* ordered In0.5Ga0.5S, two-dimensional crystal, biaxial in-plane strain ε = +0.5%: PBEsol reciprocal of the direction-averaged inverse hole effective mass 3.600 m₀, energy difference ΔE with respect to the unstrained lattice 0.249 meV/atom, mean in-plane 2D stress (positive = tensile) 0.459 N/m
* Hf6C5 [C2/m], +2.4% biaxial strain in the (001) plane: SCAN calculated VBM–CBM gap 0.0 eV
* zinc-blende GaN [F-43m]: GFN1-xTB (tight binding) empirical-model Hv 8.224 GPa, longitudinal wave speed cL in a polycrystal 5.619 km/s, polycrystalline transverse sound velocity 3.180 km/s, θD^el 448.9 K [lab value: Knoop hardness = 1830 kgf/mm² (zincblende); GaN (P63mc): transverse speed of sound = 4.44 km/s (from the single-crystal elastic constants), Debye temperature = 608 K; GaN (wurtzite, P63mc): longitudinal speed of sound = 8 km/s]
* Zn2HgCdSe4 [P3m1, no. 156], P3m1 chemical order, 20% hetero-pairs: Stillinger-Weber (force field) average volume per atom 25 Å3/atom
* Pb2SeTe [Pmc21], +3% biaxial strain in the (100) plane: GFN1-xTB (tight binding) energy difference ΔE with respect to the unstrained lattice 6.552 meV/atom, ⟨σ∥⟩ (tension positive) 1.146 GPa
* GeBi2Te4, two-dimensional crystal, biaxial in-plane strain ε = -1.6%: revPBE calculated VBM–CBM gap 0.6 eV
* orthorhombic zinc germanium nitride, (001)-plane biaxial strain: +3%: PBEsol unit-cell edge length a 5.623 Å, lattice parameter b 6.613 Å, unit-cell edge length c 5.118 Å, density 5.795 g cm⁻³, mean nearest-neighbor separation 1.929 Å, shortest Zn–neighbor distance in the first coordination shell 2.042 Å [lab value: ZnGeN2 (ordered orthorhombic, wurtzite-derived, Pna21): a = 6.44, b = 5.467, c = 5.191 Å (Pna21 setting, x-ray diffraction, on the paper's own axes)]
* tellurium-I, (0001)-plane biaxial strain: -1%: PBEsol (remark: doubtful: the gap is so narrow that the bands may be crossed or inverted) calculated minimum vertical band gap 0.103 eV [lab value: unstrained Te (P3121): band gap = 0.34 eV (300 K)]
* Hg2Cd2SeTe3 [Pmm2, no. 25]: Stillinger-Weber (force field) average volume per atom 32 Å3/atom
* PbSi4CGe4 [R3m, no. 160], at p = 6 GPa: PBE+rVV10L DOS within ~0.2 eV of EF 0.275 states/eV per atom
* Co6MoAl [P-6m2, no. 187], (11-20)-plane biaxial strain: +0.8%: PBE unit-cell edge length a 5.102 Å, unit-cell edge length c 4.132 Å, density 8.560 g cm⁻³, mean nearest-neighbor separation 2.495 Å, shortest Mo–neighbor distance in the first coordination shell 2.523 Å, longest center-to-vertex distance in the Mo coordination polyhedron 2.563 Å
* AlGaCu2O4 [P-3m1, no. 164], -0.5% uniaxial strain parallel to [11-20]: PBE0 calculated minimum vertical band gap 4.620 eV